First-principles data

TaW2SnS8, sheet | GAM | work function φ: 5.7 eV
ordered Ba₀.₅Sr₀.₁₂₅Ca₀.₃₇₅ (No. 123) | HSE06 hybrid DFT | density of states within about 0.4 eV of the Fermi energy: 1.388 states/eV per atom
Cu₆AlGe (copper aluminum germanide) (No. 123) | r2SCAN meta-GGA | theoretical energy gap: 0.0 eV
ordered Sb₂Se₁.₅Te₁.₅ (010) surface (No. 71), thickness t = 6.0 Å | r2SCAN meta-GGA | work function φ: 4.2 eV
Hf2NiZnN (P4/nmm), (100) surface, 8.5 Å film | HSE06 hybrid DFT | density of states within about 0.2 eV of the Fermi energy: 0.271 states/eV per atom
Hf₂ZrCo₄Si₄ (hafnium zirconium cobalt silicide) (No. 71) | r2SCAN meta-GGA | mean atomic volume: 14 Å3/atom
Cr₅Rh intermetallic (No. 123), (101)-oriented surface, thickness t = 10.8 Å | CHGNet 0.3.0 (machine-learned potential) | surface energy per unit area: 2.3 J/m2
HfWO₄ (hafnium tungsten oxide) (No. 109), (100)-oriented surface, thickness t = 10.2 Å | MS-PBEl | density of states within about 0.2 eV of the Fermi energy: 0.287 states/eV per atom
Al₂NP (No. 8) | HISS | theoretical energy gap: 1.2 eV
Cd₄Hg₃S₅Se₂ (No. 8), substitutional phosphorus on the sulfur site (site 4 of 5), on 1 of 15 sublattice sites | PET-OMat-S (machine-learned potential) | ΔE_sub: 1.2 eV
Ni₄Au₃ intermetallic (No. 139), (100)-oriented surface, thickness t = 4.1 Å | DFT (PBEsol) | theoretical energy gap: 0.0 eV
RhMn₂NiSe₈ (rhodium manganese nickel selenide) (No. 12) | r2SCAN meta-GGA (remark: not the ground state) | density of states within about 0.4 eV of the Fermi energy: 0.361 states/eV per atom | spin polarization near the Fermi level: 17.12 % | max. atomic spin moment ms: 3.321 Bohr magnetons
RuCo₆ intermetallic (No. 148) | r2SCAN+rVV10 | total magnetic moment per atom: 1.8 Bohr magnetons per atom
MgRuIrGe (magnesium ruthenium iridium germanide) (No. 216), (110)-oriented surface, thickness t = 6.4 Å | DFT (PBEsol) | density of states within about 0.2 eV of the Fermi energy: 0.896 states/eV per atom
AgNiSO₄F (No. 2) | r2SCAN meta-GGA | unit-cell parameter a: 5.444 Å | cell length b: 5.526 Å | cell length c: 7.176 Å
YZrZn (Cmcm), neutral Zr interstitial, 36-atom cell | r2SCAN meta-GGA | maximum atomic displacement in the host lattice: 3.220 Å
PdGeS (Pca21), Tl substituting for Ge, 1 in 8 | SevenNet-0 (machine-learned potential) | ΔE_sub: 0.7 eV
Mg₄IrRhGe₂ (magnesium iridium rhodium germanide) (No. 187), substitutional aluminum on the germanium site (next to 3 Ir), on 1 of 8 sublattice sites | EV93 | density of states within about 0.4 eV of the Fermi energy: 0.341 states/eV per atom
PdCu₄ intermetallic (No. 12) | r2SCAN meta-GGA | mean atomic volume: 12 Å3/atom; vs experiment: PdCu4 (P42/m): volume 12.44 Å³/atom (diffraction)
C15 GdNi₂, substitutional calcium on the gadolinium site, Ca doping level: 25% | r2SCAN meta-GGA | density of states within about 0.4 eV of the Fermi energy: 0.704 states/eV per atom | spin polarization near the Fermi level: 20.69 % | net spin magnetisation per cell: 20.98 Bohr magnetons | max. atomic spin moment ms: 7.195 Bohr magnetons
Hf4Ti3C3N4 (R3m) | rMS-RPBEl | density of states within about 0.4 eV of the Fermi energy: 0.300 states/eV per atom
Cu₃Sn intermetallic (No. 194) | r2SCAN meta-GGA | density of states within about 0.4 eV of the Fermi energy: 0.249 states/eV per atom
BaAu₂GaAl intermetallic (No. 119), (100)-oriented surface, thickness t = 6.7 Å | DFT (PBEsol) | theoretical energy gap: 0.0 eV
Zr2TaSe6 (R-3), sheet, 1 layer | r2SCAN+rVV10+SOC (remark: doubtful: the average over energy may be far from the value at the Fermi level itself, and can even change the other way) | density of states within about 0.2 eV of the Fermi energy: 0.422 states/eV per atom
ordered In₀.₈Al₀.₂Sb (100) surface (No. 119), thickness t = 6.9 Å | DFT (PBEsol) | VBM depth below vacuum: 4.6 eV
NaCaIrH₆ (sodium calcium iridium hydride) (No. 216), neutral iridium-site vacancy, 72-atom cell, chemical potentials of the pure elements | AM05 (remark: doubtful: it includes the strain energy of another functional's geometry) | defect formation energy: 8.0 eV
In2Te5 (C2/m), sheet, 3 layers | r2SCAN+D3(BJ)-ATM | VBM depth below vacuum: 5.1 eV
VN (vanadium nitride) (No. 109), substitutional lead on the vanadium site, on 1 of 18 sublattice sites | r2SCAN meta-GGA | net spin magnetisation per cell: 0.969 Bohr magnetons | max. atomic spin moment ms: 0.424 Bohr magnetons
ordered In₀.₂₅Al₀.₆₂₅Ga₀.₁₂₅Te₀.₃₇₅Se₀.₁₂₅S₀.₅ (No. 8) | DFT-LDA (remark: doubtful: it includes the strain energy of another functional's geometry) | ΔEf: -0.6 eV per atom
La2ScGe2, (100) film, about 8 Å thick (on the ordered crystal's own axes), with Y for the outermost La | HSE06 hybrid DFT | theoretical energy gap: 0.0 eV
Co2PtSi2 (P4/mbm) | r2SCAN meta-GGA | unit-cell parameter a: 6.612 Å | cell length c: 2.660 Å | mass density: 10.54 g/cm3 | mean nearest-neighbour distance: 2.376 Å | min. internuclear distance: 2.341 Å
Hf4PtS10 (C2/m), sheet, 1 layer | PET-OMAD-S (machine-learned potential) (remark: doubtful: it includes the strain energy of another functional's geometry) | ΔEf: -1.3 eV per atom